Simulation summary

When the intermetallic Ac2Pd2Pb(2 0 1) surface (#127) is calculated with RPBE, the *CH3 adsorption energy ΔE from RPBE is 0.74 eV. When the chromium vanadium oxide CrVO3 (#73) is calculated with r2SCAN+U, the computed electronic band gap is 1.35 eV. When Sr2CdMoO6 (P21/c) is calculated with r2SCAN meta-GGA, the mass per unit volume is 5.86 g/cc, the energy relative to the most stable decomposition products is 4 meV atom⁻¹ and the E_coh is 5.23 eV/atom. We ran DFT (PBEsol) on the (0001) surface of Hg3Ti6N4 (P63/mmc) and found that its surface energy is 0.73 J m-2. We ran r2SCAN meta-GGA on the hafnium cobalt silicide HfCoSi (#62) and found that its E_f is -0.80 eV/atom. When sodium cuprate(III) (#14) is calculated with r2SCAN+U+rVV10, the magnetic moment per atom is 0.00 μB/atom. When Bi2Sb2F15 (P1) is calculated with HSE06 hybrid DFT, the computed electronic band gap is 5.37 eV. When the (123) surface of Ni5Be4Si2 (Immm) (no spin) is calculated with DFT-LDA, the work function φ is 5.25 eV. When the (120) surface of Mg2In2O5 (Pbam) is calculated with r2SCAN meta-GGA (remark: may be polar), the surface energy is 2.00 J m-2. We ran r2SCAN meta-GGA on intermetallic EuAu2In4 (#62) and found that its mass per unit volume is 10.21 g/cc, its energy relative to the most stable decomposition products is -8 meV atom⁻¹, its E_coh is 3.18 eV/atom and its Fermi-level density of states is 0.41 per eV per atom. We ran r2SCAN+rVV10 on Bi31TcAs16S32 (#6) and found that its E_f is -0.28 eV/atom. When the Bi8In3IrTa3SbO28(0 1 0) surface (#1) is calculated with r2SCAN meta-GGA (remark: may be polar), the surface energy is 0.97 J m-2. We ran an estimate of Ce³⁺'s light (PBEsol ΔSCF and a learned potential's force constants) on YOI (P4/nmm) and found that its estimated Ce³⁺ Stokes shift is 0.13 eV and its estimated PL linewidth of each Ce(III) doublet component at T = 300 K is 144 meV. We ran r2SCAN meta-GGA on the (1 0 0) facet of magnesium palladium selenide MgPdSe (#216) and found that its surface energy is 0.49 J m-2. We ran r2SCAN+rVV10 on Li2VO3(OH) (#4) and found that its shear modulus is 23 GPa and its elastic modulus (E) is 60 GPa. When Ca2Ti3Ge4 (P21/c) is calculated with r2SCAN meta-GGA, the energy relative to the most stable decomposition products is 66 meV atom⁻¹ and the Fermi-level density of states is 0.44 per eV per atom. When the calcium scandium aluminum oxide CaScAl3O7 (#2) is calculated with HSE06 hybrid DFT, the atomic volume is 13.5 A^3/atom. We ran r2SCANh on the lanthanum terbium iridium oxide La16TbIr15O48 (#1) and found that its E_f is -2.35 eV/atom. We ran DFT (PBEsol) on V5S8 (C2/m) (remark: the magnetic order is undecided) and found that its highest magnetic moment on any atom is 1.27 Bohr magnetons, its net magnetization is 0.00 T, its absolute DOS spin polarization at E_F is 0.00 % and its ferromagnetic stabilization energy relative to the lowest competing magnetic order is -4 meV per magnetic atom. When it is measured, the ordered moment is 1.5 μB (for V, neutron diffraction). When Cs2NaSbCl6 double perovskite (Fm-3m) is calculated with HSE06 hybrid DFT, the computed electronic band gap is 3.88 eV. We ran r2SCAN meta-GGA on the lanthanum platinum germanide La2PtGe (#11) and found that its atomic volume is 26.8 A^3/atom. We ran r2SCAN meta-GGA on PdPtGa2 (Fm-3m) and found that its shear modulus is 24.3 GPa and its elastic modulus (E) is 69.6 GPa. When chalcopyrite zinc tin nitride is calculated with r2SCAN meta-GGA, the bulk modulus is 152 GPa. We ran r2SCAN meta-GGA on manganese disilicide (#12) and found that its shear modulus is 150 GPa and its elastic modulus (E) is 362 GPa.